We ran PBE on CrSi2 (space group P6422) (-2.25% biaxial strain in the (0001) plane, other dimensions held) (remark: without LO-TO splitting) and found that its top optical phonon is 494 cm-1. Measurements on CrSi2 (P6222) find a highest zone-centre phonon of 456 cm⁻¹ (the highest Raman-active mode, at 295 K, by Raman spectroscopy, on a single crystal). We ran PBE on LuGaO₃ (space group P6₃/mmc) (on the lattice of LuAlO3) and found that its mean electron mass is 0.33 m_e. When InYAl₂N₄ (space group P4̄2m) is calculated with r²SCAN+rVV10, the hole mass (harmonic mean over directions) is 1.314 m_e. We ran SevenNet-0 (machine-learned potential) on YInSi₂O₇ (space group C2) and found that its volume is 13 Å³/atom. When Co₃NiSi₈ (space group I4/mmm) (+1.5% uniaxial strain along [110]) is calculated with PBE, the lattice constant a is 5.407 Å, the lattice constant c is 10.66 Å, the density is 4.906 g/cm³, the mean distance to the nearest neighbour is 2.320 Å, the shortest distance from Co to its first shell of neighbours is 2.317 Å and the longest distance from Co to its first shell of neighbours is 2.330 Å. When Ge₂SiN₄ (space group Cc) (-0.5% biaxial strain in the (001) plane) is calculated with PBEsol, the volume is 11 Å³/atom. We ran PBEsol on ZrSi (space group Cmmm) (started as Cmmm) and found that its volume is 18 Å³/atom. In the lab, ZrSi (Cmcm) shows a volume of 17.49 Å³/atom (diffraction). We ran B3LYP on TiSi₃O₈ (space group P4̄m2) (+2% uniaxial strain along [001]) and found that its calculated band gap is 6.2 eV. We ran LDA on beta-Si₃N₄ (space group P6₃/m) (started as P63/m) and found that its bulk modulus is 247 GPa. In experiments on it, the bulk modulus is 225 GPa (β, ceramic, sintered with 2 wt% Al2O3 and 6 wt% Y2O3, over 99.5% dense). We ran PBE on IrCoSi₂ (space group P2₁) (-2.4% uniaxial strain along [001]) and found that its longest distance from Si to its first shell of neighbours is 2.940 Å and its mean transverse strain is 0.931 %. We ran PBE on TaVS5 (space group I4mm) (at 3 GPa) and found that its density of states within about 0.2 eV of the Fermi level is 0.536 states/eV per atom. When calcite-type TiBO₃ is calculated with TPSS, the net moment is 0.2 μB/atom. When YTaO₄ (space group P4̄m2) (at 6 GPa) is calculated with LDA, the calculated band gap is 2.3 eV. When YTaO4 (phase not stated) at ambient pressure is measured, the optical gap is 5.0 eV (luminescence excitation spectrum). When HfNbN₂ (space group P4/mmm) is calculated with PBEsol, the density of states within about 0.2 eV of the Fermi level is 0.423 states/eV per atom and the mean Fermi velocity is 8.668 10⁵ m/s. We ran r²SCANh on a two-dimensional crystal of ordered TiSe₁.₅S₁.₅ (remark: doubtful: the step to a band edge, which was taken from another method's bands, may not hold here) and found that its calculated band gap is 0.9 eV. We ran PBEsol on TlAlPAs (space group P3m1) and found that its density is 5.639 g/cm³, its mean distance to the nearest neighbour is 2.492 Å, its lattice constant a is 4.101 Å, its lattice constant c is 6.819 Å and its mean distance from the Tl site to its 4 nearest neighbours is 2.610 Å. When ordered Mg₀.₂₅Zn₀.₇₅O (space group Cm) (+3% uniaxial strain along [001]) is calculated with PBE, the longest distance from Mg to its first shell of neighbours is 2.005 Å and the mean transverse strain is -1.048 %. We ran rSCAN on Fe₃Co₃Pt₂ (space group Pmmm) (+2.25% uniaxial strain along [100]) and found that its density of states within about 0.2 eV of the Fermi level is 0.761 states/eV per atom, its spin polarisation near the Fermi level is -64.83 % and its largest spin moment on one atom is 3.036 μB. We ran AM05 on NiAg (space group R3̄m) (remark: doubtful) and found that its density of states within about 0.2 eV of the Fermi level is 1.112 states/eV per atom and its spin polarisation near the Fermi level is -59.18 %. We ran PBE on Zr4Al2SbP (space group Pm) (+3% biaxial strain in the (001) plane, other dimensions held) and found that its calculated band gap is 0.0 eV. When a two-dimensional crystal of C is calculated with LAK (remark: doubtful), the work function is 4.2 eV. We ran rev-vdW-DF2 on CoPSe₃ (space group R3̄) (at 4 GPa) and found that its density of states within about 0.2 eV of the Fermi level is 0.315 states/eV per atom. When ordered Ga₁.₅Al₀.₅S₃ (space group R3) is calculated with PBEsol, the elastic constant C13 is 55.25 GPa, the elastic constant C33 is 163.9 GPa, the elastic constant C44 is 27.46 GPa, the Poisson's ratio (Hill average) is 0.330, the longitudinal speed of sound in a polycrystal is 6.029 km/s and the transverse speed of sound in a polycrystal is 3.035 km/s. We ran PBEsol on SbTe (space group P6₃/mmc) (started as wurtzite) and found that its volume is 37 Å³/atom. We ran r2SCAN on ordered Ta₀.₅Nb₀.₅C (space group P4/mmm) and found that its bulk modulus is 325 GPa. We ran PBE on Sc₄O₃Se₃ (space group P2/m) and found that its mean electron mass is 0.51 m_e. When ordered InSe₀.₇₅S₀.₂₅ (space group P3m1) is calculated with PET-OMAD-S+D3(BJ) (machine-learned potential), the energy of formation is -0.5 eV/atom. When Ba₂AlNbO₆ (space group P4/mmm) is calculated with PBE (remark: doubtful), the mean electron mass is 0.43 m_e. We ran PBE+D3(BJ) on InTe (space group P6₃/mmc) (-2.4% biaxial strain in the (0001) plane) and found that its volume is 34 Å³/atom. Measurements on unstrained InTe (Fm-3m) find a volume of 29.22 Å³/atom (diffraction). We ran PBE on In3GaS4 (space group I422) (at 0.5 GPa) (remark: doubtful: the gap is so narrow that the bands may be inverted) and found that its hole mass (harmonic mean over directions) is 0.460 m_e. When ZrSiC2 (space group R3m) (+3.6% biaxial strain in the (0001) plane) is calculated with PBEsol, the volume is 14 Å³/atom. We ran HSE06@PBE on Ga₂AlPAs₂ (space group Imm2) (+1% biaxial strain in the (001) plane) and found that its calculated smallest direct gap is 1.738 eV.